When Ta₃Ti₂W₃ (space group Immm, orthorhombic) is calculated with PBEsol, the mean atomic volume is 16.5 Å³ per atom.
When CsCl-type MnRh is calculated with PBEsol, the mean atomic volume is 13.3 Å³ per atom. When MnRh (Pm-3m) is measured, the volume is 14.20 Å³/atom (diffraction).
When Au₆Bi₃SbSn₂ (space group Amm2, orthorhombic) (+1.6% uniaxial strain along [001]) is calculated with PET-MAD-S 1.6 (machine-learned potential), the mean atomic volume is 24.6 Å³ per atom.
When Hf₄Se₈Te₂W (space group P3m1, trigonal) is calculated with rev-vdW-DF2, the mean atomic volume is 24.8 Å³ per atom.
We ran HSE12s+SOC on Ga₂Pt₄ScTa (space group P6̄m2, hexagonal) and found that its mean atomic volume is 16.5 Å³ per atom.
When AlAs₅Ga₄ (space group I4̄, tetragonal) (+1.5% biaxial strain in the (001) plane) is calculated with GFN1-xTB (tight binding), the mean atomic volume is 23.9 Å³ per atom.
We ran HSE06+D3(BJ) on C₅H₅Br₂N (space group Pca2₁, orthorhombic) (at 6 GPa) and found that its mean atomic volume is 10.3 Å³ per atom. Experiment gives C5H5Br2N (Pca21) at ambient pressure a volume of 13.59 Å³/atom (293 K, diffraction).
We ran rVV10 on C₄H₇N₃Te₂ (space group P2₁/c, monoclinic) (remark: doubtful: the cells may differ in a second way, such as a distortion that only some of them made, so their differences needn't come from the stated change) and found that its mean atomic volume is 13.1 Å³ per atom.
When kesterite Cu2ZnSnSe4 (space group I-4) is calculated with PBEsol, the mean atomic volume is 22.7 Å³ per atom. As measured, Cu2ZnSnSe4 (I-42m) has a volume of 22.93 Å³/atom (diffraction).
We ran PBEsol on Sn2Cd6S7Se (space group P3m1) and found that its mean atomic volume is 27.0 Å³ per atom.
When LaNiAl (space group P-62m) (+1.6% biaxial strain in the (0001) plane) is calculated with PBEsol, the mean atomic volume is 19.6 Å³ per atom.
We ran vdW-DF-cx on potassium hexafluoroiridate(IV) (space group P3̄m1, trigonal) and found that its mean atomic volume is 14.9 Å³ per atom. Experimentally, K2IrF6 (P-3m1) has a volume of 15.00 Å³/atom (diffraction).
We ran SevenNet-l3i5 (machine-learned potential) on Al₂Ga₂MgO₈Zn (space group Imm2, orthorhombic) (-1% biaxial strain in the (001) plane) and found that its mean atomic volume is 10.2 Å³ per atom.
When Ir₃MoSc₄ (space group I4/mmm, tetragonal) is calculated with PET-OMat-S (machine-learned potential), the mean atomic volume is 17.2 Å³ per atom.
When CdCoO₂ (space group P4/nmm, tetragonal) is calculated with SOGGA (remark: not the ground state), the mean atomic volume is 11.2 Å³ per atom.
We ran r2SCAN+D3(BJ) on Mo₂S₅Se₃Ta₂ (space group P3m1, trigonal) (at 3 GPa) and found that its mean atomic volume is 18.4 Å³ per atom.
We ran PBEsol on Ba₂FeRuSe₆ (space group Fm3̄m, cubic) and found that its mean atomic volume is 23.8 Å³ per atom.
When Hf3IrHg2Al3 (space group P-62m) (at 12 GPa) is calculated with PET-OMat-S (machine-learned potential), the mean atomic volume is 17.3 Å³ per atom.
When MoN₃Ti₂ (space group Immm, orthorhombic) is calculated with r2SCAN, the mean atomic volume is 9.7 Å³ per atom.
We ran BLYP on InMgPbSn (space group P4mm, tetragonal) and found that its mean atomic volume is 30.3 Å³ per atom.
When CoGaV₂ (space group Immm, orthorhombic) is calculated with PET-OMat-S (machine-learned potential), the mean atomic volume is 12.6 Å³ per atom.
We ran r2SCAN on half-Heusler CoSbV (spins parallel) and found that its mean atomic volume is 16.4 Å³ per atom.
We ran r2SCAN on Mg2Pd2TeSeO12 (space group C2) and found that its mean atomic volume is 10.9 Å³ per atom.
When MoRh₁₀V (space group Imm2, orthorhombic) is calculated with SevenNet-0 (machine-learned potential), the mean atomic volume is 14.2 Å³ per atom.
When AlNb₃Ru₆Ti₂ (space group Immm, orthorhombic) is calculated with HSE03, the mean atomic volume is 14.7 Å³ per atom.
When MoNbSe₄ (space group P3̄m1, trigonal) is calculated with LDA, the mean atomic volume is 20.2 Å³ per atom.
We ran r2SCAN on Al₂GeO₆Zn (space group P4/mmm, tetragonal) and found that its mean atomic volume is 10.3 Å³ per atom.
When Br₄CuIn (space group C2/m, monoclinic) (+1.2% biaxial strain in the (100) plane) is calculated with r2SCAN+D3(BJ), the mean atomic volume is 27.1 Å³ per atom.
We ran PBEsol on Co₃GeMn₂ (space group P3̄m1, trigonal) and found that its mean atomic volume is 11.2 Å³ per atom.
When In₂S₈Zn₅ (space group I4̄m2, tetragonal) (+0.8% uniaxial strain along [110]) is calculated with HSE06, the mean atomic volume is 22.0 Å³ per atom.
We ran SevenNet-l3i5 (machine-learned potential) on Cu₂LuO₄ (space group I4₁/a, tetragonal) and found that its mean atomic volume is 10.7 Å³ per atom.
We ran vdW-DF on laitakarite (Bi₄Se₃) (space group R3̄m, rhombohedral) and found that its mean atomic volume is 34.2 Å³ per atom. When it is measured, the volume is 30.08 Å³/atom (diffraction).